First-principles data

According to r2SCAN, CaCu₂Zn₃ (P6/mmm) has a mean atomic volume of 16.1 Å³ per atom.

According to r2SCAN+rVV10, C₆H₇N₃O₂ (P2₁/c) has a mean atomic volume of 8.8 Å³ per atom. When it is measured, the volume is 9.12 Å³/atom (200 K, diffraction).

At the r2SCAN level, HfZrFeCo (F-43m) shows a mean atomic volume of 16.0 Å³ per atom.

According to r2SCAN, Ba5Au3 (I4/mcm) has a mean atomic volume of 38.3 Å³ per atom.